{"compound": "CuAu-ordered Ga2PAs", "space_group": "P-4m2", "system": "-2% biaxial strain in the (001) plane", "method": "DFT (PBEsol)", "total energy per atom referenced to zero strain [meV per atom]": 7.389, "mean in-plane normal stress in the tension-positive convention [GPa]": -2.746}
{"compound": "ordered In0.8Al0.2As0.4Sb0.6", "space_group": "Imm2", "method": "AM05", "remark": "doubtful: it includes the strain energy of another functional's geometry", "enthalpy of formation [eV per atom]": -0.13}
{"compound": "F6HfLiNa", "space_group": "P312", "method": "OFR2", "atomic volume [Å³ per atom]": 12.1}
{"compound": "CrFeV2", "space_group": "Fm-3m", "method": "DFT (PBEsol)", "average DOS within approximately ±0.2 eV of the Fermi level [states/eV per atom]": 0.503, "G_Hill [GPa]": 117.5, "Young's modulus E in the Hill approximation [GPa]": 305.6, "elastic tensor component C11 [GPa]": 507.8, "elastic tensor component C12 [GPa]": 128.2, "elastic tensor component C44 [GPa]": 84.40}
{"compound": "CMn2", "space_group": "Pnnm", "system": "spins parallel", "method": "DFT (PBEsol)", "magnetization M [μ_B/atom]": 0.93}
{"compound": "CoCuTi2", "space_group": "P4/mmm", "method": "v2-sregTM", "magnetization M [μ_B/atom]": 0.07}
{"compound": "LaCuN3", "space_group": "R-3m", "method": "MACE-MPA-0 (machine-learned potential)", "G_Hill [GPa]": 41.31, "Young's modulus E in the Hill approximation [GPa]": 113.9, "maximum zone-centre phonon frequency ω_max of the modelled cell [cm⁻¹]": 359.3, "Voigt-Reuss-Hill Poisson ratio ν_VRH": 0.379, "longitudinal sound speed in the polycrystalline material [km s⁻¹]": 5.715, "shear sound speed (polycrystalline) [km s⁻¹]": 2.522}
{"compound": "LuScCu2O2Se2", "space_group": "P4mm", "system": "-3% uniaxial strain along [110]", "method": "SevenNet-0+D3(BJ) (machine-learned potential)", "atomic volume [Å³ per atom]": 14.6}
{"compound": "C16H6S6", "space_group": "C2/c", "system": "at 6 GPa", "method": "HSE06+D3(BJ)", "calculated minimum direct band gap [eV]": 2.026, "directional harmonic mean hole mass ⟨1/m_h*⟩⁻¹ [m_0]": 0.793}
{"compound": "C2H5N3O3", "space_group": "Cc", "method": "rVV10", "calculated bandgap energy [eV]": 2.99}
{"compound": "Ba2IrO4", "space_group": "P4/mmm", "method": "HSE06 hybrid DFT", "remark": "doubtful: differences from other cells or methods may come from unequal k-meshes, smearings or other settings", "largest local spin magnetic moment μ_spin [μ_B]": 1.278, "expt.": "Ba2IrO4 (I4/mmm): ordered moment = 0.34 μB (for Ir, muon spin rotation)"}
{"compound": "C9Fe3O9Te2", "space_group": "P-1", "system": "at 0.5 GPa", "method": "r2SCAN+rVV10+SOC", "remark": "doubtful", "directional harmonic mean hole mass ⟨1/m_h*⟩⁻¹ [m_0]": 4.731}
{"compound": "Al4IrRh3", "space_group": "P4/mmm", "system": "-1% biaxial strain in the (110) plane", "method": "HSE06 hybrid DFT", "average DOS within approximately ±0.2 eV of the Fermi level [states/eV per atom]": 0.165, "total energy per atom referenced to zero strain [meV per atom]": 3.664, "mean in-plane normal stress in the tension-positive convention [GPa]": -4.593}
{"compound": "O4SiZn2-V", "system": "+3% biaxial strain in the (001) plane, other dimensions held", "method": "DFT (PBEsol)", "calculated bandgap energy [eV]": 1.95, "expt.": "unstrained O4SiZn2 (willemite, R-3): band gap = 5.4 eV"}
{"compound": "InMoIr2", "space_group": "P4/mmm", "system": "on the lattice of MgMoIr2", "method": "HSE06 hybrid DFT", "average DOS within approximately ±0.2 eV of the Fermi level [states/eV per atom]": 0.337, "average v_F [10⁵ m/s]": 8.184}
{"compound": "Ge7S2SeTe4", "space_group": "R3m", "method": "HSE06 hybrid DFT", "calculated bandgap energy [eV]": 0.44}
{"compound": "ordered Hg0.6Zn0.4Te", "space_group": "R3m", "method": "Stillinger-Weber (force field)", "remark": "without LO-TO splitting", "top zone-centre optical mode [cm⁻¹]": 267}
{"compound": "Kr", "space_group": "Im-3m", "method": "QSGW", "absorption edge at α = 10 μm⁻¹ [eV]": 12.74, "optical reflectivity at a wavelength of 589 nm [%]": 2.162, "index of refraction at 589 nm": 1.345, "k at 589 nm": 0.000, "index of refraction at 193 nm": 1.384, "k at 193 nm": 0.000, "expt.": "Kr (solid, Fm-3m): refractive index = 1.367 (at 589 nm, 67 K)"}
{"compound": "Sr2FeCuO4", "space_group": "C2/m", "system": "at 4.5 GPa", "method": "HSE06 hybrid DFT", "longest center-to-vertex distance in the O coordination polyhedron [Å]": 1.861, "relative change in volume ΔV/V_0 [%]": -6.455}
{"compound": "Bi3Cd4Rb", "space_group": "P4/mmm", "method": "r2SCAN meta-GGA", "atomic volume [Å³ per atom]": 33.3}
{"compound": "Hf2W", "space_group": "C2/m", "method": "DFT (PBEsol)", "remark": "without LO-TO splitting", "top zone-centre optical mode [cm⁻¹]": 173}
{"compound": "AlAu6Ba2Tl5", "space_group": "Pm", "method": "r2SCAN+D4", "atomic volume [Å³ per atom]": 25.1}
{"compound": "Pt2ZnGe2", "space_group": "P-3m1", "system": "at 8 GPa", "method": "r2SCAN meta-GGA", "relative change in volume ΔV/V_0 [%]": -4.949}
{"compound": "PdTe", "space_group": "P63mc", "method": "MS2", "remark": "doubtful: it relaxed to a cell whose proportions differ from the given one's by over 8%", "calculated bandgap energy [eV]": 0.00, "expt.": "PdTe (P63/mmc): band gap = 0 eV (a metal, no gap)"}